Simulation summary

formula  symmetry  case  method  remark  result  expt.
TlGeVCl6  P312  -  r2SCAN+rVV10  -  highest spin magnetic moment among all atomic sites 1.871 μB  -
CdIn2O4  I41/amd  Nb substituting for In, 1 in 8  PBEsol  doubtful: differences from other cells or methods may come from unequal k-meshes, smearings or other settings  highest spin magnetic moment among all atomic sites 0.078 μB  -
UCrO₄ (001)  P2₁/c  5.3 Å thick  r2SCAN  doubtful  highest spin magnetic moment among all atomic sites 2.814 μB  -
RhFeNi₂O₆  R3  -  r2SCAN+rVV10  -  highest spin magnetic moment among all atomic sites 3.864 μB  -
TlCuBiCl6  C2  -  EV93  -  highest spin magnetic moment among all atomic sites 0.535 μB  -
NpI₃  P6₃/m  -  PBEsol+SOC  not the ground state  highest spin magnetic moment among all atomic sites 3.662 μB; maximum on-site orbital magnetic moment (absolute value) 4.722 μB  -
PaCl₄ (001)  I4₁/amd  7.5 Å thick  r2SCAN  -  highest spin magnetic moment among all atomic sites 0.931 μB  -
K₂OsBr₆ (110)  C2/m  17.6 Å thick  mBEEF  -  highest spin magnetic moment among all atomic sites 1.572 μB  -
M-type GdTaO4  C2/c  -  PBEsol  -  highest spin magnetic moment among all atomic sites 6.871 μB  -
CeCoGe₃  -  slab model of the (100) surface, ~11 Å thick, outermost Ce replaced by Y  PBEsol  -  highest spin magnetic moment among all atomic sites 0.318 μB  -
LaBiO2Te  I4mm  neutral La vacancy, 25-atom cell  r2SCAN+rVV10  doubtful: the cell, or its vacuum, may be too small for this result  highest spin magnetic moment among all atomic sites 0.336 μB  -
Hf₂ZrTiS₈  P3m1  neutral missing S atom (site 8 of 8), supercell of 36 atoms  LDA  -  highest spin magnetic moment among all atomic sites 0.000 μB  -
CuHgO2  C2/m  -  HSE12  -  highest spin magnetic moment among all atomic sites 0.757 μB  -
BaFe₂B₂O₇  R32  -  MGGAC  not the ground state  highest spin magnetic moment among all atomic sites 4.165 μB  -
LiTiSi₂O₆ clinopyroxene (001)  C2/c  7.4 Å thick  HSE06  -  highest spin magnetic moment among all atomic sites 0.751 μB  -
K2NiF4-type Ba₂ZrO₄  -  O-site C (next to 2 Zr), 1-in-20 replacement  vdW-DF-cx  doubtful: differences from other cells or methods may come from unequal k-meshes, smearings or other settings  highest spin magnetic moment among all atomic sites 1.108 μB  -
zinc-blende AlAs  F4̄3m  neutral missing As atom, supercell of 54 atoms  HSEsol  -  highest spin magnetic moment among all atomic sites 0.048 μB  -
IrAu₅  P1̄  -  r2SCAN  doubtful  highest spin magnetic moment among all atomic sites 0.571 μB  -
MnFe8Pt2Pd  Pm  neutral Mn-on-Fe antisite (site 2 of 5), 24-atom cell  r2SCAN  not the ground state  highest spin magnetic moment among all atomic sites 3.561 μB  -
CoNi7  Fm-3m  -  MS0  -  highest spin magnetic moment among all atomic sites 1.834 μB  -
HoH2O2Cl  P21/m  -  PBEsol  -  highest spin magnetic moment among all atomic sites 3.878 μB  -
Hg₂MnTcF₁₂  C2/m  -  r2SCAN+D3(BJ)  -  highest spin magnetic moment among all atomic sites 2.783 μB  -
YVO3  Pnma  -  r2SCAN  -  highest spin magnetic moment among all atomic sites 1.617 μB  ordered moment 1.6 μB (distorted perovskite, below 71 K, for V, neutron scattering)
MnB2GeO6  R-3  -  r2SCAN+rVV10  -  highest spin magnetic moment among all atomic sites 4.454 μB  -
K2MnH6  Fm-3m  (110) surface, 11.4 Å film  r2SCAN+rVV10  -  highest spin magnetic moment among all atomic sites 2.566 μB  -
Ba₃NiO₄  R3̄c  -  BLYP  -  highest spin magnetic moment among all atomic sites 1.235 μB  -
MnHfAs₂O₈  I4̄m2  -  r2SCAN  not the ground state  highest spin magnetic moment among all atomic sites 4.441 μB  -
CaInVF6  P312  -  MS-PBEl  -  highest spin magnetic moment among all atomic sites 1.909 μB  -
YHBrI  -  neutral Br vacancy in a sheet, 36-atom cell  LDA  doubtful: differences from other cells or methods may come from unequal k-meshes, smearings or other settings  highest spin magnetic moment among all atomic sites 0.085 μB  -
VSe  Cmcm  -  r2SCAN+D3(BJ)  -  highest spin magnetic moment among all atomic sites 2.515 μB  -
SrCaTi₂N₄  P4mm  neutral Sr self-interstitial, supercell of 32 atoms  LDA  -  highest spin magnetic moment among all atomic sites 0.000 μB  -
scheelite-type UGeO₄  -  -  PBEsol+SOC  doubtful: the moment doesn't fit the electron count, so bands are partly filled on this k-mesh  highest spin magnetic moment among all atomic sites 1.610 μB; maximum on-site orbital magnetic moment (absolute value) 2.197 μB  -